With HSE06 hybrid DFT, we obtain for Ta2CoAl3 (space group R-3m) (+0.5% uniaxial strain along [11-20]) a volume of 14.5 Å³/atom.
Calculations on rock salt scandium monosulfide (+1.2% uniaxial strain parallel to [110]) with HSE06 hybrid DFT yield a volume of 17.5 Å³/atom. Experiment gives unstrained ScS (Fm-3m) a volume of 17.23 Å³/atom (diffraction).
With HSE06 hybrid DFT, we obtain for intermetallic PdCuMg2 (space group P4/mmm) a volume of 15.8 Å³/atom.
With r2SCAN meta-GGA, we obtain for disilicon dinitride oxide (space group Cmc21) ((001) biaxial strain, ε = +1.5%) a volume of 12.2 Å³/atom. Experimentally, unstrained Si2N2O (Cmc21) has a volume of 11.76 Å³/atom (diffraction).
With MACE-MPA-0 (machine-learned potential), we obtain for Ca5B3O9F (space group Cm) (+1.5% uniaxial strain parallel to [010]) a volume of 13.1 Å³/atom. In experiments on unstrained Ca5B3O9F (Cm), the volume is 12.59 Å³/atom (diffraction).
Calculations on Cu2GaAlO4 (space group P-3m1) (at 12 GPa) with r2SCAN meta-GGA yield a volume of 9.8 Å³/atom.
Calculations on the tungsten titanium carbide WTi3C4 (space group P-6m2) with r²SCAN+D3(BJ)-ATM yield a volume of 10.6 Å³/atom.
With HSE06 hybrid DFT, we obtain for SnGe8Si3 (space group Pmm2) a volume of 23.0 Å³/atom.
Calculations on MgZnSSe (space group P4/mmm) with PET-MAD-S 1.6 (machine-learned potential) yield a volume of 18.4 Å³/atom.
Calculations on the gold silver indium antimonide Au2Ag8InSb (space group C2/m) with N12 yield a volume of 18.0 Å³/atom.
With rVV10, we obtain for CdI2-type SiS2 (space group P-3m1) (-1% uniaxial strain along [11-20]) a volume of 18.6 Å³/atom. Experimentally, unstrained SiS2 (I-42d) has a volume of 21.34 Å³/atom (diffraction).
Calculations on MgHfF6 (space group Fm-3m) with SCAN yield a volume of 15.4 Å³/atom.
Calculations on Cu2N2C2SO (space group Pm) with rVV10 yield a volume of 16.1 Å³/atom.
With SevenNet-l3i5 (machine-learned potential), we obtain for the bismuth oxide Bi4O7 (space group P-1) ((100) biaxial strain, ε = +3%) a volume of 16.7 Å³/atom. Experimentally, unstrained Bi4O7 (P-1) has a volume of 15.47 Å³/atom (diffraction).
Calculations on AgCuInGaTe4 (space group I-4) with r²SCAN+rVV10+SOC yield a volume of 30.0 Å³/atom.
With optB86b-vdW, we obtain for intermetallic Ta4Co3 (space group P6/mmm) a volume of 14.4 Å³/atom.